Calculated properties

| Crystal | Symmetry | Case | Theory | Average volume per atom [Å3/atom] | lab value |
|---|---|---|---|---|---|
| NiVZr | No. 63 | - | GGA-PBE | 15 | - |
| BaF2 | P-62m | - | r²SCAN | 18 | BaF2 (Fm-3m): volume = 19.86 Å³/atom (diffraction) |
| BrCdI | No. 160 | - | r²SCAN+D4 | 33 | - |
| Ge₂Rh₃Sn₂ | No. 199 | - | r²SCAN | 18 | - |
| KNb₂O₄ | No. 25 | - | r²SCAN+rVV10 | 14 | - |
| C₅La₂Na₄O₁₅ | No. 36 | - | HSE | 12 | - |
| Be₂Sb₂Sr | No. 164 | - | r²SCAN | 24 | - |
| clinopyroxene FeMgO₆Si₂ | No. 15 | - | r²SCAN+U | 11 | - |
| CaF₆U | No. 51 | - | r²SCAN | 12 | - |
| As₂LiY | No. 11 | NSP calculation | r²SCAN | 20 | - |
| O₃Sc₂ | No. 167 | - | r²SCAN+U | 12 | O3Sc2 (Ia-3): volume = 11.96 Å³/atom (diffraction) |
| GeNa₂P₂S₆ | No. 149 | - | r²SCAN+rVV10 | 22 | - |
| HgKO | No. 139 | - | r²SCAN+rVV10 | 23 | - |
| LaNiO₃ | No. 12 | - | r²SCAN+rVV10 | 12 | LaNiO3 (R-3c): volume = 11.25 Å³/atom (diffraction) |
| LiLu₅O₁₂Ti₂ | No. 14 | - | r²SCANh | 11 | - |
| marcasite-type P₂Ru | - | - | HSE | 14 | volume = 14.42 Å³/atom (diffraction) |
| ordered Rb₀.₆Na₀.₄GdO₂ | No. 2 | - | r²SCAN | 17 | - |
| CsCuF₅ | No. 12 | - | r²SCAN | 18 | - |
| CoV3O6 | R3 | - | r²SCAN+rVV10 | 10 | - |
| GeKMgSe₃ | No. 8 | - | GGA-PBE | 28 | - |
| Br₂Cl₂O₄Si₃ | No. 82 | - | r²SCAN | 27 | - |
| ZrCo5 | P6/mmm | - | r²SCAN | 13 | - |
| Cl₃CrTl | No. 74 | - | r²SCAN+rVV10 | 24 | - |
| F₂FeO₃Ru | No. 5 | - | r²SCAN | 11 | - |